Q: What does revPBE give for ytterbium silver germanide (YbAgGe) (space group P-62m)?
A: The Yb spin magnetic moment ms is 0.00 Bohr magnetons.
Experiment gives it an ordered moment of 1.62 μB (for Yb, neutron diffraction).

Q: What does r²SCAN give for YFe3 (space group R-3m)?
A: The net magnetic moment μ is 1.62 Bohr magnetons per atom.
Experiment gives it a net moment of 1.33 μB/atom (at 2 K, by SQUID magnetometry, on a polycrystal).

Task: estimate the HSE result for silver indium telluride (AgInTe2) (space group I-42d).
Answer: lattice parameter a 6.544 Å and lattice parameter c 12.754 Å
In the lab, it shows a = 6.42, c = 12.59 Å (chalcopyrite, 298 K).

Q: What does revPBE give for BiMnO3 (space group C2/c)?
A: The lattice parameter a is 9.715 Å, the lattice constant b is 5.688 Å, the lattice parameter c is 9.882 Å and the angle β between lattice vectors a and c is 109.48 °.
Experimentally, it has a = 9.552, b = 5.627, c = 9.878 Å (single crystal, 300 K, single-crystal X-ray diffraction, on the paper's own axes).

Q: What does revPBE give for Ba2 O15 P5 Rb1 (space group Pc)?
A: The lattice parameter a is 9.010 Å, the lattice constant b is 7.589 Å, the lattice parameter c is 14.408 Å and the angle β between lattice vectors a and c is 128.70 °.

Task: estimate the r²SCAN, with HSE06's ε∞ result for HoFeO3 perovskite.
Answer: total (electronic + ionic) dielectric constant 28.1

Task: estimate the optB88-vdW result for beta-AgI.
Answer: calculated band gap Eg 1.23 eV
When AgI (P63mc) is measured, the band gap is 2.8 eV (wurtzite, 300 K).

Task: estimate the optB88-vdW result for tungsten boride (W5B21) (space group P6_3/m).
Answer: bulk modulus B0 278 GPa

Q: What does r²SCAN0 give for L21 Co2MnSi?
A: The E_form is -0.31 eV per atom.
Measurements on it find a formation enthalpy of -169 kJ/mol, or -0.439 eV per atom (at 298 K, by direct synthesis calorimetry).

Q: What does optB86b-vdW give for In2Te3 (space group Imm2)?
A: The E_form is -0.26 eV per atom.
As measured, In2Te3 (F-43m) has a formation enthalpy of -45.8 kcal/mol (298 K).

Q: What does vdW-DF2 give for 2-MnP4 (space group P-1)?
A: The lattice parameter a is 5.276 Å, the lattice constant b is 6.027 Å, the lattice parameter c is 6.046 Å, the unit cell angle ∠(b, c) is 106.94 °, the angle β between lattice vectors a and c is 115.91 ° and the unit-cell parameter γ is 93.51 °.
As measured, MnP4 (P-1) has a = 5.861, b = 5.104, c = 5.836 Å (diffraction, on the paper's own axes).

Q: What does HSE give for MgCu2-type CaAl2?
A: The lattice parameter a is 7.994 Å.
Experimentally, it has a = 8.038 Å (Cu2Mg type).